{"formula": "K2NaSbO4", "sg": "P2/c", "xc": "r²SCAN", "formation energy [eV atom⁻¹]": -1.75}
{"formula": "Ta2C", "sg": "R-3m", "xc": "r²SCAN", "formation energy [eV atom⁻¹]": -0.53, "expt.": "Ta2C (P-3m1): formation enthalpy -202.92 kJ/mol (298 K)"}
{"formula": "Bi2CrV2WO14", "sg": "P-1", "xc": "r²SCAN+rVV10", "mean atomic volume [Å³/atom]": 12.6}
{"formula": "Ba7Hf4O13", "sg": "I4/mmm", "xc": "r²SCAN", "formation energy [eV atom⁻¹]": -3.25}
{"formula": "Mg2As2O7", "sg": "P2_1/c", "xc": "r²SCAN", "mean atomic volume [Å³/atom]": 11.3, "expt.": "Mg2As2O7 (C2/m): volume 11.77 Å³/atom (diffraction)"}
{"formula": "Co2B", "sg": "Fddd", "xc": "r²SCAN", "ρ [g/cm³]": 8.28, "ΔE vs. competing phases [meV per atom]": 8, "atomization energy per atom [eV atom⁻¹]": 5.40, "N(E_F) [per eV per atom]": 0.60, "expt.": "Co2B (I4/mcm): density 8100 kg/m³"}
{"formula": "(101) Ca2NF surface", "sg": "Pnma", "xc": "r²SCAN", "remark": "on (101), C next to Ca, H to Ca and N", "CH4 dissociation barrier starting from the gas-phase molecule at the r2SCAN level [eV]": 0.30, "activation barrier E_a for CH4(ads) dissociation calculated with the r2SCAN functional [eV]": 0.46, "E_TS for CH4 dissociation in r2SCAN [eV]": 0.30}
{"formula": "Y2CuO4", "sg": "Cmce", "xc": "r²SCAN+U+rVV10", "magnetic moment [μ_B/atom]": 0.00}
{"formula": "(001) Li2Ca9Sn3O4 surface", "sg": "Cmmm", "xc": "r²SCAN+rVV10", "surface energy [J m-2]": 1.01}
{"formula": "(100) Mg5Pd6Si surface", "sg": "Cmmm", "xc": "r²SCAN", "workfunction [eV]": 4.25}
{"formula": "(001) Na2SrTh2Mg4P4N2S surface", "sg": "I4/mmm", "xc": "r²SCAN+rVV10", "surface energy [J m-2]": 0.41}
{"formula": "LiY8Cu3P4O8", "sg": "Aem2", "xc": "r²SCAN", "ρ [g/cm³]": 5.25, "ΔE vs. competing phases [meV per atom]": 35, "atomization energy per atom [eV atom⁻¹]": 6.05}